compound, symmetry, system, method, remark, result, lab value
Ga5As2Sb3, I-4m2, "+2.4% uniaxial strain along [110], other dimensions held", evGW0@r²SCAN, -, calculated min. direct gap 0.744 eV, -
B2NSb, -, sheet, DFT-PBEsol, -, CBM depth below vacuum 4.44 eV, -
Ti6NbAl5, P2/m, -, DFT-r2SCAN, -, length of lattice vector a 4.748 Å; b lattice parameter 5.939 Å; cell parameter along the c axis 6.994 Å; ρ_calc 4.367 g/cc; avg. NN distance rNN 2.778 Å; angle between the a and c axes of the conventional cell 96.68 deg, -
SrTa7O9, P4/mmm, -, DFT (LDA), -, D(E) averaged from about 0.4 eV below to about 0.4 eV above EF 0.232 states/eV per atom, -
NaBiS2, R3m, -, DFT-PBEsol, -, lowest ω_opt(Γ) (< 0 if imaginary) 84.72 1/cm; ε∞ (isotropic average) 8.532; mean long-wavelength refractive index 2.921, -
AuVF6, R-3, -, DFT-r2SCAN, -, effective mass of electrons 3.33 m₀, -
InGaPAs, Pmm2, -, DFT-PBEsol, -, volume per atom 24.0 Å³ per atom, -
FeNi, R-3m, -, DFT-PBEsol, -, D(E) averaged from about 0.2 eV below to about 0.2 eV above EF 0.896 states/eV per atom; mean Fermi velocity ⟨vF⟩ 3.502 10⁵ m/s; spin polarization around the Fermi energy -48.86 %; max. atomic spin moment ms 2.441 Bohr magnetons; ΔE relative to the CsCl-type structure -94.95 meV per atom, "FeNi (alloy, Fm-3m): ordered moment = 2.6 μB (for Fe, neutron diffuse scattering)"
Fe5CoPt4, Cmmm, -, DFT-r2SCAN, -, net magnetic moment μ 1.84 μB per atom, -
NbCo4Pt, F-43m, -, DFT-r2SCAN, doubtful, aggregate compressional wave velocity VP 5.403 km/s; S-wave velocity of the polycrystalline material 2.702 km/s; θD from the mean sound velocity 388.0 K, -
MgCuO2, I4mm, -, PBEsol+DMFT, -, largest local d moment surviving at long times in the paramagnet 0.804 Bohr magnetons; largest instantaneous d-shell magnetic moment 0.921 Bohr magnetons, -
ZrTiIr, Imma, "under biaxial strain of +1% in the (001) plane, other dimensions fixed", DFT-r2SCAN, -, avg. NN distance rNN 2.738 Å; distance from iridium to the closest atom in its first coordination shell 2.632 Å; longest Ir–X distance (X = first-shell neighbor) 3.195 Å, -
Ta3MoC4, R-3m, -, DFT-HSE06, -, calculated bandgap energy 0.00 eV, -
Co2NiCu2, C2/m, under uniaxial strain of -1% in the [010] direction, PET-OMat-S (machine-learned potential), -, volume per atom 11.2 Å³ per atom, -
Ti4Nb4W4CoCu3, P-43m, -, DFT-HSE06, -, D(E) averaged from about 0.4 eV below to about 0.4 eV above EF 0.628 states/eV per atom; spin polarization around the Fermi energy 7.47 %; max. atomic spin moment ms 1.846 Bohr magnetons, -
BaCaAsH, P63mc, keeping the BaCaPH lattice, MACE-MPA-0 (machine-learned potential), -, c44 27.44 GPa; Poisson's ratio (Hill) 0.299; aggregate compressional wave velocity VP 4.204 km/s; S-wave velocity of the polycrystalline material 2.250 km/s; θD from the mean sound velocity 250.7 K, -
AgSbS2, P4mm, -, DFT-r2SCAN, -, volume per atom 22.1 Å³ per atom, AgSbS2 (C2/c): volume = 23.17 Å³/atom (diffraction)
Hf6PtAl2, P-62m, +1.6% uniaxial strain along [1-100], rSCAN, -, volume per atom 20.1 Å³ per atom, -
SrTa4O11, P6322, under uniaxial strain of +1% in the [1-100] direction, DFT-r2SCAN, -, length of lattice vector a 6.309 Å; cell parameter along the c axis 12.37 Å; ρ_calc 7.764 g/cc; avg. NN distance rNN 2.009 Å; distance from strontium to the closest atom in its first coordination shell 2.522 Å; longest Sr–X distance (X = first-shell neighbor) 2.672 Å, "unstrained SrTa4O11 (P6322): a = 6.254, c = 12.332 Å (295 K, diffraction)"
In2Si2O7, P21/m, -, mBJ, -, calculated bandgap energy 4.52 eV, -
Mo2RhCo5, Amm2, -, PET-OMat-S (machine-learned potential), -, volume per atom 12.0 Å³ per atom, -
Hf4Mo, R-3m, -, DFT-HSE06, -, D(E) averaged from about 0.2 eV below to about 0.2 eV above EF 0.530 states/eV per atom, -
CsGaSe3, Cc, -, PET-OMAD-S (machine-learned potential), without LO-TO splitting, highest-frequency Γ mode without LO–TO splitting 271 1/cm, -
LiAgAlInS4, I-4, +0.75% shear strain between [001] and [100], DD-r²SCANH, -, calculated min. direct gap 3.738 eV, -
Cs2SiF6, Fm-3m, "under biaxial strain of +2% in the (111) plane, other dimensions fixed", sX-LDA, -, calculated bandgap energy 9.10 eV, -
Li2MgCdN2, R3m, keeping the Li2MgZnN2 lattice, DFT-r2SCAN, -, hole eff. mass (directional harmonic avg.) 0.647 m₀, -
NaNCO, R3m, (0001) in-plane biaxial strain of +2.4%, GW (G0W0 from PBE), -, calculated min. direct gap 7.826 eV, -
AlBiSe, Pnma, on the lattice of AlBiTe, DFT-PBEsol, doubtful: it relaxed to a cell whose proportions differ from the given one's by over 8%, calculated bandgap energy 0.82 eV, -
Cu2Ge3, P63/mmc, keeping the Au2Ge3 lattice, DFT-HSE06, -, calculated bandgap energy 0.00 eV, -
Pb2Sn6Se7S, Cm, -2% biaxial strain in the (010) plane, r²SCAN+rVV10, -, longest Se–X distance (X = first-shell neighbor) 3.143 Å; lattice strain Δd/d0 of the (010) planes 1.391 %, -
CuFeO2, C2/m, (001) in-plane biaxial strain of -1.2%, DFT-PBEsol, -, net magnetic moment μ 0.00 μB per atom, "unstrained CuFeO2 (delafossite, rhombohedral, R-3m): saturation moment per atom = 1.25 μB (powder, in a saturating field, 8 K, pulsed-field magnetization)"
SrIn, Pm-3m, -, DFT-r2SCAN, -, formation energy -0.53 eV atom⁻¹, -